With PBE, we obtain for TiVC2 (space group R-3m) (+1.12% shear strain between [1-100] and [0001]) an average nearest-neighbor distance ⟨dNN⟩ of 2.097 Å, a minimum first-shell distance around Ti of 2.135 Å and a maximum distance from Ti to its first-shell neighbors of 2.152 Å.
Calculations on monoclinic TiNi (ε_biax = -4.5% in the (010) plane) with MEAM (force field) (remark: doubtful: it relaxed to a cell whose proportions differ from the given one's by over 8%) yield a total energy per atom referenced to zero strain of 29.75 meV atom⁻¹ and a half-trace of the in-plane stress tensor (compression negative) of -8.093 GPa.
With PBE, we obtain for the lithium lead titanium hydride LiPbTiH6 (space group F-43m) (ε_biax = -1% in the (001) plane) a total magnetic moment per atom of 0.1 μB per atom.
With GFN1-xTB (tight binding), we obtain for SnSi5C6 (space group P3m1) (ε_biax = -1.2% in the (10-10) plane) (remark: doubtful) an average electron effective mass of 0.80 m₀.
With PBE, we obtain for Pb2NbTiO6 (space group P4/mmm) (+3.6% biaxial strain in the (110) plane) (remark: doubtful: the k-mesh, or the interpolation on it, may be too coarse) a N(E) within ~0.2 eV of EF of 0.244 states/eV per atom.
Calculations on the titanium tungsten nitride TiWN2 (space group Pmm2) with r²SCAN yield a bulk elastic modulus of 348 GPa.
Calculations on SiGe (space group P63/mmc) (under an applied pressure of 4 GPa) with GFN1-xTB (tight binding) yield a volume of 18 Å³/atom.
Calculations on the barium rhenium oxide BaReO3 (space group Pm-3m) with PBE+SOC yield a N(E) within ~0.2 eV of EF of 0.592 states/eV per atom.
Calculations on nickel hexathiohypodiphosphate (NiPS3) (space group C2/m) (ε_biax = +1.5% in the (001) plane) with r²SCAN+rVV10 yield a total magnetic moment per atom of 0.0 μB per atom.
Calculations on Pd2Pt2GeSi3 (space group Pm) with PET-OMat-S (machine-learned potential) yield a bulk elastic modulus of 150 GPa.
With PET-MAD-S 1.6 (machine-learned potential), we obtain for Cu2CdTiS4 (space group I-42m) a volume of 20 Å³/atom.
With PBEsol, we obtain for orthorhombic Cu3PrBa2O7 a total magnetic moment per atom of 0.1 μB per atom.
With PBEsol, we obtain for the yttrium gallium aluminum nitride Y2Ga2AlN5 (space group I-4m2) a ρ_calc of 5.075 g/cc, an average nearest-neighbor distance ⟨dNN⟩ of 2.023 Å, an a-axis lattice constant of 3.375 Å, a lattice constant c of 23.80 Å and a mean distance d_avg of the 4 nearest atoms from the Y site of 2.209 Å.
Calculations on the vanadium cobalt silicide VCoSi (space group F-43m) with PBEsol yield an average electron effective mass of 0.35 m₀.
With WC, we obtain for the barium calcium lead selenide BaCa2PbSe (space group P4/mmm) a N(E) within ~0.2 eV of EF of 0.187 states/eV per atom, a Hill shear modulus of 18.45 GPa, a VRH Young's modulus of 46.72 GPa, a second-order elastic constant C11 of 81.19 GPa, a second-order elastic constant C12 of 13.91 GPa and a second-order elastic constant C13 of 5.94 GPa.
With PBEsol, we obtain for a sheet of HfSSe an E_vac − E_VBM of 5.7 eV.
Calculations on the platinum copper nickel silicide PtCu2NiSi4 (space group Pm) with PBE yield a mean distance d_avg of the 10 nearest atoms from the Cu site of 2.589 Å.
With PBEsol, we obtain for GeSi3O8 (space group Pmmm) (+2.4% biaxial strain in the (001) plane) a calculated direct band gap of 3.282 eV.
Calculations on NbTi3O8 (space group C222) with CHGNet 0.3.0 (machine-learned potential) yield a volume of 12 Å³/atom.
Calculations on Cu2WS2Se2 (space group P2) (+4.5% uniaxial strain along [010]) with B3LYP yield a calculated VBM–CBM gap of 2.2 eV.
Experiment gives Si3N4 (P63/m) at ambient pressure a volume of 10.39 Å³/atom (150 K, diffraction). With RPBE, we obtain for γ-trisilicon tetranitride (space group Fd-3m) (under an applied pressure of 6 GPa) a volume of 8 Å³/atom.
Calculations on the scandium indium aluminum nitride ScInAlN3 (space group P3m1) with HSE06 yield a calculated direct band gap of 3.564 eV.
Calculations on ZrHfLaRbO6 (space group Cm) with PBE yield a direction-averaged hole mass mh (harmonic mean) of 1.415 m₀.
With revPBE, we obtain for Ge2CO2 (space group I-4m2) a direction-averaged hole mass mh (harmonic mean) of 0.694 m₀.